Simulation summary

Experiment gives BiVO4 (I41/amd) a volume of 14.63 Å³/atom (diffraction). We ran MACE-MPA-0 (machine-learned potential) on tetragonal zircon BVO (I4_1/amd, no. 141) and found that its volume is 14.8 Å³ per atom.
We ran HSE06+D3 on GaBiCl6 (P312, no. 149) and found that its density is 3.555 g/cm³, its mean distance to the nearest neighbour is 2.422 Å, its lattice constant a is 6.571 Å, its lattice constant c is 6.138 Å and its mean distance from the Ga site to its 6 nearest neighbours is 2.381 Å.
When HfPtSSe3 (Pm) is calculated with r²SCAN+D3(BJ), the mean distance from the Hf site to its 6 nearest neighbours is 2.639 Å.
We ran PET-OMat-S (machine-learned potential) on LaAgCdP2 (P3m1) and found that its lowest optical phonon at the zone centre (negative if imaginary) is 67.59 cm⁻¹.
We ran DFT-PBEsol on ScSnTe (P4/nmm, no. 129) (at a pressure of 2 GPa) and found that its volume is 23.5 Å³ per atom.
When InB3SbAs3 (Pm) is calculated with DFT-HSE06, the volume is 17.8 Å³ per atom.
When AgScS2 (P-4m2, no. 115) is calculated with r²SCAN+SOC, the volume is 24.1 Å³ per atom.
We ran MACE-MPA-0 (machine-learned potential) on CsRb5Au2Br4 (C2/m, no. 12) and found that its bulk modulus is 12 GPa.
We ran MACE-MPA-0 (machine-learned potential) on NbMn4In (F-43m, no. 216) and found that its bulk modulus is 168 GPa.
When Ta6PtAg (Pm-3, no. 200) is calculated with PET-OMAD-S (machine-learned potential) (remark: without LO-TO splitting), the highest zone-center phonon is 240 cm⁻¹.
When tricobalt nitride (P-6m2, no. 187) is calculated with DFT-PBEsol, the magnetic moment is 0.90 μB per atom.
We ran LDA (VWN) on VTa2N3 (R32, no. 155) and found that its density of states within about 0.2 eV of the Fermi level is 0.067 states/eV per atom.
We ran PET-MAD-S 1.6 (machine-learned potential) on YScCSe (P-3m1) and found that its volume is 18.3 Å³ per atom.
When SrLaAg2Ga2 (P-3m1) (+1.2% uniaxial strain along [11-20]) is calculated with DFT-PBEsol, the lowest optical phonon at the zone centre (negative if imaginary) is 68.18 cm⁻¹.
When Bi3SbS4Br4 (P1) (-1.2% biaxial strain in the (100) plane) is calculated with SevenNet-0+D3(BJ) (machine-learned potential) (remark: without LO-TO splitting), the highest zone-center phonon is 298 cm⁻¹.
We ran TM on SrPt3Sn2 (P6/mmm, no. 191) and found that its density of states within about 0.2 eV of the Fermi level is 0.608 states/eV per atom.
When LaMo2Ga2C (P4/mmm, no. 123) (same cell size and shape as LaMo2Si2C) is calculated with DFT (LDA), the density of states within about 0.2 eV of the Fermi level is 0.545 states/eV per atom.
When Ti2N2O (I4/mmm, no. 139) is calculated with DFT-r2SCAN (remark: without LO-TO splitting), the highest zone-center phonon is 777 cm⁻¹.
We ran mBEEF on L10 TaIr (+0.5% axial strain in the [100] direction) and found that its density of states within about 0.2 eV of the Fermi level is 0.683 states/eV per atom, its mean Fermi velocity is 6.756 10⁵ m/s, its energy relative to the unstrained cell is 0.415 meV/atom and its uniaxial stress, positive in tension is 1.911 GPa.
As measured, InTe (Fm-3m) has a volume of 29.22 Å³/atom (diffraction). When indium monotelluride (R-3m, no. 166) is calculated with r²SCAN+D4, the volume is 36.4 Å³ per atom.
We ran MS0 on LaAgAuSi2 (F222, no. 22) and found that its volume is 19.1 Å³ per atom.
We ran MACE-MPA-0 (machine-learned potential) on zinc metavanadate (Amm2, no. 38) and found that its lowest optical phonon at the zone centre (negative if imaginary) is 70.41 cm⁻¹.
When Ga3Al2BAs6 (P3m1, no. 156) is calculated with DFT (LDA), the bulk modulus is 82 GPa.
When MgBeZn4S6 (P3m1, no. 156) (same cell size and shape as MgBeZn4Se6) is calculated with revM06, the calculated band gap is 4.49 eV.
When unstrained ZrGeO4 (I41/a) is measured, the volume is 10.41 Å³/atom (diffraction). We ran DFT-PBEsol on zirconium germanate (I4_1/a, no. 88) ((100) biaxial strain, ε = -0.8%) and found that its volume is 10.3 Å³ per atom.
When HgCd2S2Se (R3m, no. 160) (same cell size and shape as HgMg2S2Se) is calculated with DFT-r2SCAN, the lowest optical phonon at the zone centre (negative if imaginary) is 13.09 cm⁻¹.
We ran DFT-HSE06 on L12 FePd3 (at a pressure of 5 GPa) and found that its lowest optical phonon at the zone centre (negative if imaginary) is 141.7 cm⁻¹.
When RaAlInTe4 (I222) (-2.4% uniaxial strain along [100]) is calculated with HSEsol, the calculated band gap is 1.73 eV.
We ran DFT (LDA) on W4Mo3 (R3m, no. 160) and found that its density of states within about 0.2 eV of the Fermi level is 0.518 states/eV per atom.
When TaCoGe (P4/nmm, no. 129) (+0.75% axial strain in the [001] direction) is calculated with DFT-PBEsol, the density of states within about 0.2 eV of the Fermi level is 0.431 states/eV per atom, the energy relative to the unstrained cell is 0.696 meV/atom and the uniaxial stress, positive in tension is 2.271 GPa.
We ran PET-MAD-S 1.6 (machine-learned potential) on ordered Ba0.25Ca0.75Se (P4/mmm, no. 123) and found that its formation energy is -2.28 eV per atom.
We ran DFT-r2SCAN on W2Ta2C3 (C2/m) and found that its mean distance from the W site to its 4 nearest neighbours is 2.150 Å.